crystal	space group	case	functional	result	measured
Y2C	R-3m	at 6 GPa	PBEsol	V/N 21 Å^3/atom	Y2C (R-3m) at ambient pressure: volume = 22.71 Å³/atom (diffraction)
half-Heusler TiNiSi	-	pressurized to 15 GPa	PBEsol	unit-cell parameter a 5.379 Å; ρ 5.745 g/cm^3; mean nearest-neighbour distance 2.329 Å; minimum first-shell distance around Ti 2.329 Å; maximum first-shell bond length around titanium 2.329 Å; change in cell volume -7.205 %	-
PtS	P42/mmc, no. 131	-	PBEsol	V/N 18 Å^3/atom	volume = 18.36 Å³/atom (diffraction)
calcite-type ZnCO3	-	-	PBEsol	V/N 9 Å^3/atom	volume = 9.39 Å³/atom (diffraction)